{"compound": "BaPb3O4", "space_group": "P-62c", "method": "r²SCAN+rVV10", "density ρ [g/cc]": 8.42, "energy relative to the most stable decomposition products [meV atom⁻¹]": -13, "cohesion energy [eV atom⁻¹]": 4.58}
{"compound": "CuAlSeS(101)", "space_group": "I2_12_12_1", "method": "r²SCAN+rVV10", "specific surface energy [J/m^2]": 0.7}
{"compound": "BiInS2", "space_group": "P21/m", "system": "(100) surface", "method": "the study of adsorption in HSE06 (starting from r²SCAN+rVV10's structures)", "remark": "at this coverage", "HSE06 adsorption energy of H [eV]": 0.84}
{"compound": "NiSi", "space_group": "Pmmn", "method": "r²SCAN", "E_f [eV atom⁻¹]": -0.4, "experiment": "NiSi (Pnma): formation enthalpy = -86.3 kJ/mol"}
{"compound": "In2SnTe", "space_group": "I-42d", "system": "Na dopant on an In site (Na_In)", "method": "the study of a defect (r²SCAN+rVV10, against HSE06's band edges)", "E_f(defect) at E_F = (E_V + E_C)/2 for the most favorable chemical potentials [eV]": 1.87}
{"compound": "K2Ti8O17", "space_group": "C2/m", "system": "(20-1) surface", "method": "r²SCAN+U", "specific surface energy [J/m^2]": 0.6}
{"compound": "In2SbAs", "space_group": "P-4m2", "method": "r²SCAN", "E_f [eV atom⁻¹]": -0.3}
{"compound": "Ca2(O2)F2", "space_group": "C2/m", "method": "r²SCAN", "shear modulus [GPa]": 45, "Young's modulus E [GPa]": 116}
{"compound": "Tc2FeSn3", "space_group": "Cmmm", "method": "r²SCAN", "bulk modulus [GPa]": 128}
{"compound": "CuGeAsTe", "space_group": "Pca2_1", "method": "r²SCAN+rVV10", "net magnetic moment μ [μ_B/atom]": 0.0}
{"compound": "KGaGe", "space_group": "P6_3/mmc", "method": "DD-r²SCANH with spin-orbit coupling", "computed VBM–CBM gap [eV]": 0.6}
{"compound": "YBi2O4Br", "space_group": "P4/mmm", "system": "(102) surface", "method": "r²SCAN", "remark": "on (102), nearest to Bi and O", "r2SCAN E_act for surface dissociation of H2 (gas-phase initial state) [eV]": 0.57, "r2SCAN saddle-point energy for H2 dissociation [eV]": 0.57}